| formula | space group | case | method | remark | calculated Eg^dir [eV] | experimental value |
|---|---|---|---|---|---|---|
| NbYO₄ | P2₁, monoclinic | (100) surface plane, 15.6 Å film | PBE0@PBE | - | 5.556 | NbYO4 (C2/c): optical gap 4.4 eV (at an unstated temperature, from Tauc plots of transmittance, on a single crystal) |
| AlGa₃N₄ | P3m1, trigonal | (11-20) surface plane, 4.7 Å film | PBE0@PBE | - | 3.428 | AlGa3N4 (alloy, P63mc): band gap 3.95 eV (film, 106 nm, 300 K, spectroscopic ellipsometry) |
| GeSb₂Se₂Te₂ | R3m, rhombohedral | two-dimensional crystal, 2 layers | LAK | doubtful: the gap is so narrow that the bands may be crossed or inverted | 0.297 | - |
| MoWS₂Se₂ | Cm, monoclinic | - | PBE+D3(BJ) | - | 1.371 | MoWS2Se2 (alloy, P63/mmc): optical gap 1.74 eV (nanostructure, UV-Vis absorbance) |
| Sn₂S₃Se | Cm, monoclinic | two-dimensional crystal, 1 layer | HSE06@PBE | - | 1.950 | - |
| SnGe₂SeTe₂ | P3m1, trigonal | - | PBE | - | 0.537 | - |
| TiHfO₄ | C2/m, monoclinic | (001) surface plane, 7.2 Å film | PBEsol | - | 3.435 | - |
| GaP | - | (110) surface plane, 21.1 Å film | PBEsol | - | 1.580 | bulk GaP (F-43m): smallest direct gap 2.8 eV |